Simulation summary

CoPtAl2 (P2_1), +1.5% uniaxial deformation along [100]; WC; net magnetization: 0.14 Bohr magnetons per atom
Hf6GaN (R-3); MACE-MPA-0 (machine-learned potential); lowest optical-branch frequency at the BZ center (negative for an imaginary mode): 37.45 cm-1
C4H14I2CoN2O6 (P2_1/c); DFT (r2SCAN); lowest optical-branch frequency at the BZ center (negative for an imaginary mode): 29.41 cm-1
CsCdIrCl6 (P312); vdW-DF-cx; stiffness matrix element C33: 23.00 GPa; stiffness matrix element C44: 8.39 GPa; VRH Poisson's ratio: 0.357; longitudinal wave speed c_L in a polycrystal: 2.807 km s⁻¹; S-wave velocity of the polycrystalline material: 1.324 km s⁻¹; θ_D from the mean sound velocity: 141.5 K
Ti3Zr3VBi2 (P-62m); PET-OMat-S (machine-learned potential); cell volume per atom: 21.1 A^3/atom
WReS4, 2D form; DFT-PBEsol; WF: 4.35 eV
TaW2S2Se4 (P3m1), P = 2 GPa; r2SCAN+D3(BJ); cell volume per atom: 19.8 A^3/atom
B4 MgO; DFT (r2SCAN); cell volume per atom: 11.7 A^3/atom [measured: MgO (Fm-3m): volume = 9.34 Å³/atom (296 K, diffraction)]
RbLiMoO4 (P31c), (0001) biaxial strain, ε = -0.5%; DFT-PBEsol (remark: doubtful); average electron effective mass: 4.41 m_0
bcc Sn; DFT (r2SCAN); near-Fermi-level density of states (DOS, window half-width ≈ 0.2 eV): 0.558 states/eV per atom; Fermi velocity averaged over the Fermi surface: 15.41 10⁵ m/s
Fe3Ge (Pm-3m), +2% uniaxial deformation along [001], cell otherwise fixed; WC; near-Fermi-level density of states (DOS, window half-width ≈ 0.2 eV): 0.766 states/eV per atom; Fermi velocity averaged over the Fermi surface: 2.385 10⁵ m/s; spin polarization near E_F: -62.78 %; maximum spin magnetic moment on a single atom: 2.163 Bohr magnetons [measured: unstrained Fe3Ge (Pm-3m): ordered moment = 2.2 μB (for Fe, by magnetisation measurements)]
SrPbHf2O6 (Imm2); hybrid DFT (HSE06); 50th-percentile optical transition energy: 8.418 eV
C10H12N2 (Cc), P = 1.5 GPa; GW (G₀W₀@r2SCAN); calculated band gap: 4.72 eV
Sn2N2Se (P6_3/mmc); DFT (r2SCAN); cell volume per atom: 15.9 A^3/atom
AuPdSn4 (I-4m2); WC; near-Fermi-level density of states (DOS, window half-width ≈ 0.2 eV): 0.437 states/eV per atom
La4Zn4Al3In (Pm), -1.5% uniaxial deformation along [100]; hybrid DFT (HSE06); near-Fermi-level density of states (DOS, window half-width ≈ 0.4 eV): 0.439 states/eV per atom; strain-induced change in total energy: 1.505 meV/atom; axial stress under uniaxial loading (tensile positive): -1.393 GPa
Ta3Mo4 (I4/mmm); DFT (LDA) (remark: doubtful: it includes the strain energy of another functional's geometry); enthalpy of formation: -0.18 eV/atom
Y2Sn3Si2 (C2/m); hybrid DFT (HSE06); θ_D from the mean sound velocity: 224.9 K
KPH (P1); PBEsol+D3(BJ); average electron effective mass: 0.48 m_0
C2H6Hg2O6Se2 (C2/c), P = 6 GPa; PET-MAD-S 1.6+D3(BJ) (machine-learned potential); cell volume per atom: 10.8 A^3/atom
UPdSb2 (P4/nmm); DFT-PBEsol (remark: not the ground state); near-Fermi-level density of states (DOS, window half-width ≈ 0.2 eV): 2.037 states/eV per atom; spin polarization near E_F: 77.89 %; maximum spin magnetic moment on a single atom: 1.677 Bohr magnetons
NaIrS2 (P-3m1); hybrid DFT (HSE06); calculated smallest direct gap: 2.412 eV; shear modulus (VRH average): 43.79 GPa; Hill-averaged Young's modulus: 111.3 GPa; stiffness matrix element C11: 192.4 GPa; stiffness matrix element C12: 62.28 GPa; stiffness matrix element C13: 39.48 GPa
Cs2Eu2PAs (P4mm); hybrid DFT (HSE06) (remark: doubtful: it includes the strain energy of another functional's geometry); enthalpy of formation: -0.86 eV/atom
NbSe2Cl2, 2D form, -2% in-plane uniaxial strain perpendicular to the shortest lattice vector; HSE12; average electron effective mass: 1.15 m_0